DFT results

r2SCAN+D4 gives triclinic (As₄S₄)(NH₃)₂ [P1] a magnetic moment of 0.00 μB/atom.
PBE predicts that MnNi2Cu [P4/mmm] has a magnetic moment of 1.08 μB/atom.
r2SCAN+U+rVV10 predicts that ZnMn2O4 [Fddd] has a magnetic moment of 0.00 μB/atom.
r2SCAN gives tetragonal NaRh₂H₇ [I4/mmm] a magnetic moment of 0.00 μB/atom.
r2SCAN predicts that cubic DyRhPd₆ [Fm3̄m] (remark: 4f moments left out) has a magnetic moment of 0.00 μB/atom.
PBE gives rhombohedral Lu₂HfO₄S [R3̄m] a magnetic moment of 0.00 μB/atom.
r2SCAN predicts that rhombohedral MgNb₃S₆ [R3̄] has a magnetic moment of 0.00 μB/atom.
r2SCAN+rVV10 predicts that tetragonal RbBr₂ [I4/mmm] has a magnetic moment of 0.00 μB/atom.
r2SCAN+U gives monoclinic KCr₃F₉ [C2/c] a magnetic moment of 0.00 μB/atom.
r2SCAN+U gives rhombohedral FeNF₃ [R3̄m] a magnetic moment of 0.00 μB/atom.
r2SCAN gives NaCaV2O6 [C2/m] (remark: the magnetic order is undecided) a magnetic moment of 0.10 μB/atom.
r2SCAN predicts that melilite-type Ba₂MnSi₂O₇ (remark: the magnetic order is undecided) has a magnetic moment of 0.00 μB/atom.
r2SCAN gives Be3H4F2 [C2] a magnetic moment of 0.00 μB/atom.
r2SCAN gives tetragonal CuAlO₂ [I4̄m2] a magnetic moment of 0.00 μB/atom.
r2SCAN+rVV10 predicts that 3C-BaRuO₃ has a magnetic moment of 0.44 μB/atom. Experiment gives it a saturation moment per atom of 0.16 μB (3C cubic perovskite).
r2SCAN+rVV10 gives RbAgAu2Te2 [Cmme] a magnetic moment of 0.00 μB/atom.
r2SCAN+rVV10 gives orthorhombic MgThSe₃ [Pnma] a magnetic moment of 0.00 μB/atom.
r2SCAN+rVV10 predicts that tetragonal Li₅BO₄ [I4₁md] has a magnetic moment of 0.00 μB/atom.
r2SCAN predicts that rhombohedral Ru₂B₉N₉ [R3m] (remark: the magnetic order is undecided) has a magnetic moment of 0.01 μB/atom.
PBE gives tetragonal LaRe₄B₄ [P4₂/n] a magnetic moment of 0.00 μB/atom.
r2SCAN+rVV10 predicts that LiTlTe [P4/nmm] has a magnetic moment of 0.00 μB/atom.
r2SCAN gives orthorhombic ScFe₆Be₆ [Immm] a magnetic moment of 0.87 μB/atom.
r2SCAN predicts that monoclinic SrNBr [C2/m] has a magnetic moment of 0.07 μB/atom.
r2SCAN gives monoclinic MnNi₅Cu₃Zn [Cm] a magnetic moment of 0.54 μB/atom.
r2SCAN predicts that NaIr2B2 [Fddd] has a magnetic moment of 0.00 μB/atom.
r2SCAN gives orthorhombic CsAuTe [Pmma] a magnetic moment of 0.00 μB/atom.
r2SCAN+U predicts that rhombohedral MnSi(BO₃)₂ [R3̄] has a magnetic moment of 0.00 μB/atom.
r2SCAN gives orthorhombic BaOs₂O₆ [Cmmm] a magnetic moment of 0.00 μB/atom.
LDA gives CrNbN [P4/nmm] a magnetic moment of 0.00 μB/atom.
PBE predicts that tetragonal LaRh₂Zn₂ [I4/mmm] has a magnetic moment of 0.00 μB/atom.
r2SCAN+U gives NaAlVO4 [Cmc21] a magnetic moment of 0.00 μB/atom.
r2SCAN+U predicts that monoclinic TlCrF₃ [P2₁/c] has a magnetic moment of 0.00 μB/atom.